First-principles data

compound & space group & system & expt. & method & remark & result \\
\hline
Sc3YSb3Te & Immm & ordered, space group Immm, 50% unlike pairs & - & r2SCAN & - & crystallographic density Dx 5.557 g/cm³; avg. NN distance rNN 2.965 Å; lattice constant a 8.463 Å; unit-cell parameter b 8.471 Å; c lattice constant 11.95 Å \\
CuNiCo2 & P21/m & uniaxial strain ε = -1.5% along [100] & - & PBEsol & - & mean atomic volume 11 Å³ per atom \\
SnGeSSe3 & P21/m & +3% biaxial strain in the (100) plane & - & rev-vdW-DF2 & doubtful: it relaxed to a cell whose proportions differ from the given one's by over 8% & mean atomic volume 24 Å³ per atom \\
PbMn16Ge & C2/m & - & - & AM05 & - & near-Fermi-level density of states (DOS, window half-width ≈ 0.4 eV) 1.228 states/eV per atom \\
Nb2MoWO10 & P-4m2 & - & - & PBEsol & - & near-Fermi-level density of states (DOS, window half-width ≈ 0.4 eV) 0.291 states/eV per atom \\
ordered ZrS1.5Se0.5 & Fmm2 & pressure: 8 GPa & - & HSE06+D3(BJ) & - & near-Fermi-level density of states (DOS, window half-width ≈ 0.2 eV) 0.177 states/eV per atom \\
PbGa8 & I4/mmm & - & - & r2SCAN & - & formation energy 0.2 eV/atom \\
Pb2BaTe2Se & Immm & - & - & r2SCAN & doubtful & hole conductivity effective mass (directional harmonic mean) 0.249 m0 \\
Au2MoO4 & Fd-3m & - & - & HSE06 & - & crystallographic density Dx 8.667 g/cm³; avg. NN distance rNN 1.987 Å; lattice constant a 9.469 Å; average nearest-neighbor distance at the 6-coordinate Au site 2.543 Å \\
C3H3N3S3 & P-1 & pressure: 1 GPa & C3H3N3S3 (P-1) at ambient pressure: volume 13.54 Å³/atom (173 K, diffraction) & CHGNet 0.3.0+D3(BJ) (machine-learned potential) & - & mean atomic volume 11 Å³ per atom \\
CoLa2SiGe & Cm & uniaxial strain ε = -0.8% along [100] & - & PBEsol & - & theoretical energy gap 0.0 eV \\
zinc metavanadate & C2 & uniaxial strain ε = -1% along [100] & - & PBEsol & - & maximum first-shell bond length around zinc 1.979 Å; mean transverse normal strain -0.042 % \\
CuPbO2 & Cmmm & - & - & N12 & - & formation energy -0.6 eV/atom \\
Al3RuHf2 & P63/mmc & uniaxial strain ε = +3.6% along [11-20] & - & HSEsol & - & near-Fermi-level density of states (DOS, window half-width ≈ 0.4 eV) 0.526 states/eV per atom; strain energy per atom 12.65 meV atom⁻¹; uniaxial normal stress (compression negative) 7.038 GPa \\
In2PtCe & Cmcm & - & - & optPBE-vdW & - & spin polarisation near the Fermi level 71.00 %; largest atomic spin magnetic moment 0.644 μ_B \\
C10H10Au2Cl2N2S2 & P-1 & - & - & LDA & doubtful: it includes the strain energy of another functional's geometry & formation energy 0.0 eV/atom \\
AlNi5Mn & P4/mmm & - & - & PBEsol+SOC & not the ground state & near-Fermi-level density of states (DOS, window half-width ≈ 0.4 eV) 1.049 states/eV per atom; largest atomic spin magnetic moment 2.689 μ_B; maximum absolute m_orb over all atomic sites 0.027 μ_B \\
L12 Co3V & - & - & - & rSCAN & - & near-Fermi-level density of states (DOS, window half-width ≈ 0.2 eV) 0.653 states/eV per atom; ⟨vF⟩ 3.123 10⁵ m/s \\
Y2Ni5Si2 & P4/mmm & - & - & PBEsol & - & mean atomic volume 14 Å³ per atom \\
rutile tin dioxide & P42/mnm & under biaxial strain of -1.5% in the (100) plane & unstrained SnO2 (tetragonal, P42/mnm): band gap 3.6 eV & HSE06 & - & theoretical energy gap 3.1 eV \\
Au8NbTi & P4/m & - & - & r2SCAN & doubtful & formation energy -0.2 eV/atom \\
CH2ClI & Pna21 & under biaxial strain of +1% in the (001) plane & - & r2SCAN & - & hole conductivity effective mass (directional harmonic mean) 2.800 m0 \\
CdRb2GeSe4 & I-4 & - & - & r2SCAN & - & theoretical smallest valence-to-conduction band gap at the same k-point 1.972 eV \\
C4H10Cl2N10Zn & C2/c & pressure: 8 GPa & - & r²SCAN+rVV10 & doubtful & hole conductivity effective mass (directional harmonic mean) 6.279 m0 \\